At the r²SCAN level, V₅W₄S (Cmcm) shows a shear elastic modulus of 96 GPa and an elastic modulus (E) of 253 GPa. At the r²SCAN level, Ba2IrO4 (I4/mmm) shows a shear elastic modulus of 55 GPa and an elastic modulus (E) of 144 GPa. According to r²SCAN, BiGa₂AsO₆ (R3) has a shear elastic modulus of 25 GPa and an elastic modulus (E) of 62 GPa. According to r²SCAN+rVV10, La₆NiW₂O₁₃Cl₅ (P1̄) has a shear elastic modulus of 52 GPa and an elastic modulus (E) of 133 GPa. According to r²SCAN, Mn₃Ru₆Sn₂Sb (P3̄m1) has a shear elastic modulus of 110 GPa and an elastic modulus (E) of 280 GPa. According to GGA-PBEsol, pyrochlore yttrium hafnate has a shear elastic modulus of 99 GPa and an elastic modulus (E) of 250 GPa. At the r²SCAN level, Rb₇Er₆IrS₁₄ (R3̄) shows a shear elastic modulus of 29 GPa and an elastic modulus (E) of 74 GPa. At the r²SCAN+U level, molybdenum trioxide (P31c) shows a shear elastic modulus of 42 GPa and an elastic modulus (E) of 105 GPa. At the r²SCAN level, PaAuIn (F4̄3m) shows a shear elastic modulus of 38 GPa and an elastic modulus (E) of 102 GPa. According to r²SCAN+U, Ni₂Pd₅O₁₂ (P2/m) has a shear elastic modulus of 47 GPa and an elastic modulus (E) of 119 GPa. At the LDA level, Ag₈ReSb₇Te₁₆ (R3̄m) shows a shear elastic modulus of 23 GPa and an elastic modulus (E) of 62 GPa. At the r²SCAN+rVV10 level, BaCaSi (P6₃mc) shows a shear elastic modulus of 20 GPa and an elastic modulus (E) of 49 GPa. At the GGA-PBEsol level, B5CN4 (Pmma) shows a shear elastic modulus of 360 GPa and an elastic modulus (E) of 813 GPa. At the r²SCAN level, SrFe₂Ni₃ (P6/mmm) shows a shear elastic modulus of 66 GPa and an elastic modulus (E) of 166 GPa. According to r²SCAN, Ti₃Au₄C₂ (P3̄m1) has a shear elastic modulus of 67 GPa and an elastic modulus (E) of 177 GPa. According to LDA, ZrIrHg (Cmcm) has a shear elastic modulus of 61 GPa and an elastic modulus (E) of 166 GPa. According to r²SCAN+rVV10, ScTe₄ (P4/mcc) has a shear elastic modulus of 21 GPa and an elastic modulus (E) of 51 GPa. According to r²SCAN+rVV10, La3AsTe3 (R3c) has a shear elastic modulus of 32 GPa and an elastic modulus (E) of 81 GPa. At the r²SCAN level, Ta₈Mo₄AsS₂₃ (Cm) shows a shear elastic modulus of 26 GPa and an elastic modulus (E) of 64 GPa. According to r²SCAN, Hf6Zr2N (Fm-3m) has a shear elastic modulus of 54 GPa and an elastic modulus (E) of 140 GPa. At the r²SCAN level, Pt₄Ge₃ (I4̄3d) shows a shear elastic modulus of 16.7 GPa and an elastic modulus (E) of 47.3 GPa. At the r²SCAN level, K2SnF4 (Cc) shows a shear elastic modulus of 9 GPa and an elastic modulus (E) of 23 GPa. Experiment gives NbSi2 (P6222) a shear modulus of 153.2 GPa (single crystal, resonant ultrasound spectroscopy) and a Young's modulus of 362 GPa. At the r²SCAN level, C11b niobium disilicide shows a shear elastic modulus of 141 GPa and an elastic modulus (E) of 335 GPa. At the r²SCAN level, V2Ru3Ir3 (P-6m2) shows a shear elastic modulus of 173 GPa and an elastic modulus (E) of 442 GPa. According to r²SCAN+rVV10, GaAlGe2Se2 (R3m) has a shear elastic modulus of 24 GPa and an elastic modulus (E) of 59 GPa. According to r²SCAN, CuIrO4 (Cmmm) has a shear elastic modulus of 82 GPa and an elastic modulus (E) of 217 GPa. According to r²SCAN+rVV10, Sr3LaO4 (P4/mmm) has a shear elastic modulus of 63 GPa and an elastic modulus (E) of 157 GPa. According to r²SCAN+rVV10, SrThSb (I4/mmm) has a shear elastic modulus of 32 GPa and an elastic modulus (E) of 80 GPa. At the r²SCAN level, LiGdAg₂Ir₂(SO₄)₆ (Cc) shows a shear elastic modulus of 30 GPa and an elastic modulus (E) of 77 GPa. At the r²SCAN+rVV10 level, Ag2MoO4 (Cmcm) shows a shear elastic modulus of 10 GPa and an elastic modulus (E) of 28 GPa. According to r²SCAN, NaSiNS (Pca2₁) has a shear elastic modulus of 47 GPa and an elastic modulus (E) of 116 GPa. At the r²SCAN+rVV10 level, NbPdBe7 (R-3m) shows a shear elastic modulus of 99 GPa and an elastic modulus (E) of 245 GPa.